DFT results

1. trigonal CoCuAl intermetallic in P3m1: EAM (force field) (remark: doubtful: it relaxed to a cell whose proportions differ from the given one's by over 8%) frequency of the lowest Γ-point optical mode (negative values denote imaginary frequencies) 88.88 cm⁻¹
2. tetragonal As2IrCoO6 in P4mm: DFT-LDA (remark: doubtful: it includes the strain energy of another functional's geometry) E_f -0.90 eV atom⁻¹
3. tetragonal lead tungsten molybdenum oxide Pb2WMoO8 in I-4: PET-OMat-S (machine-learned potential) C44 21.24 GPa, νH 0.344, vL (polycrystal) 3.646 km/s, transverse elastic wave velocity in the polycrystal 1.776 km/s, elastic Debye temperature θD 237.6 K
4. trigonal Ge4SiC3 in P3m1: DFT (PBEsol) mean atomic volume 15.1 A^3/atom
5. trigonal AlBaSiH in P3m1, -1% biaxial strain parallel to (0001): DFT (PBE) electron effective mass 0.30 m_0
6. hexagonal gold gallium oxide AuGaO2 in P6_3/mmc: WC (remark: doubtful) density of states within about 0.2 eV of the Fermi energy 0.061 states/eV per atom
7. zinc-blende CuCl in F-43m, +1.5% biaxial strain parallel to (110): DFT (PBEsol) mean atomic volume 19.0 A^3/atom; vs lab value: unstrained CuCl (F-43m): volume = 19.90 Å³/atom (diffraction)
8. delta-TiN: DFT-LDA (remark: without LO-TO splitting) maximum zone-center phonon frequency (no LO-TO splitting) 553 cm⁻¹
9. orthorhombic RhSr2O2S2 in Imm2, -0.75% axial strain in the [001] direction: DFT (PBE) mean atomic volume 18.6 A^3/atom
10. tetragonal barium aluminum zirconium oxide BaAl2ZrO6 in P4/mmm: MACE-MPA-0+D3(BJ) (machine-learned potential) E_f -3.07 eV atom⁻¹
11. monoclinic cadmium cobalt oxide CdCo4O5 in Cm: DFT (PBE) density of states within about 0.2 eV of the Fermi energy 0.905 states/eV per atom, electron spin polarization in an energy window around EF -47.29 %, maximum site-projected spin moment 2.377 μ_B
12. tetragonal lanthanum bismuth gallium sulfide LaBiGa2S6 in P4/mmm: DFT (PBEsol) E_f -0.61 eV atom⁻¹
13. tetragonal GaAgSeTe in P4mm, in the unit cell of InGaSeTe: optB88-vdW avg. Fermi velocity vF 5.621 10⁵ m/s
14. tin sulfide SnS2, 2D sheet, +3% equibiaxial in-plane strain: PBE+D3(BJ) calculated bandgap 1.65 eV
15. TiSSe, 2D sheet, in the unit cell of MoSSe: r2SCAN meta-GGA CBM depth below vacuum 5.70 eV
16. rhombohedral ordered Ge0.3Si0.7 in R3m: PET-OMAD-S (machine-learned potential) compression modulus 81 GPa